{"formula": "Ta3MoAs4", "sg": "C2, No. 5", "xc": "r2SCAN+SOC", "average volume per atom [Å³ per atom]": 17.0}
{"formula": "CsAuCaTe2", "sg": "Cmme", "xc": "r2SCAN", "average volume per atom [Å³ per atom]": 40.3}
{"formula": "Na2LiH2At", "sg": "I4/mmm, No. 139", "xc": "r2SCAN", "average volume per atom [Å³ per atom]": 18.7}
{"formula": "PdAuNiIn", "sg": "Pmmm, No. 47", "xc": "PET-OMat-S (machine-learned potential)", "average volume per atom [Å³ per atom]": 16.0}
{"formula": "YAlO3", "sg": "Pnma", "case": "at 9 GPa", "xc": "r2SCAN", "average volume per atom [Å³ per atom]": 9.8, "expt.": "YAlO3 (P63/mmc) at ambient pressure: volume = 12.34 Å³/atom (diffraction)"}
{"formula": "Ag3As11", "sg": "Cm, No. 8", "xc": "HSE06", "average volume per atom [Å³ per atom]": 25.2}
{"formula": "BaMg2Au2", "sg": "I4/mmm", "xc": "LDA", "average volume per atom [Å³ per atom]": 23.5}
{"formula": "Co3Si", "sg": "Pm-3m, No. 221", "case": "+0.75% (111) biaxial strain", "xc": "SevenNet-l3i5 (machine-learned potential)", "average volume per atom [Å³ per atom]": 10.7}